Simulation summary

r2SCAN meta-GGA gives a rhombohedral CdAlBiTe(01-18) slab [R3m] a surface formation energy of 0.37 J/m^2.

r2SCAN meta-GGA gives calcium ferrite-type NaTi2O4 a V/N of 10.4 Å³/atom. As measured, it has a volume of 10.51 Å³/atom (diffraction).

r2SCAN meta-GGA predicts that TiNb2C2 [R-3m] has a shear modulus μ of 141 GPa and an elastic modulus (E) of 352 GPa.

strained cells' stresses (r²SCAN+rVV10) gives HgCd3S4 [P-43m] a longitudinal modulus used as AMSET input of 83 GPa.

r2SCAN meta-GGA predicts that orthorhombic TbCo4Ga [Cmmm] has a V/N of 14.5 Å³/atom.

r2SCAN meta-GGA gives monoclinic AgBi3O6 [P2/m] a magnetic moment of 0.00 μB per atom.

r²SCAN+DMFT at 600 K with a fixed double counting gives V7Ir [Im-3m] (remark: with mostly assumed scattering) a paramagnetic DMFT electronic thermal conductivity at 600 K of 67.8 W/m·K.

r²SCAN+rVV10 predicts that In4Te3S [P63mc] has a shear modulus μ of 14 GPa and an elastic modulus (E) of 35 GPa.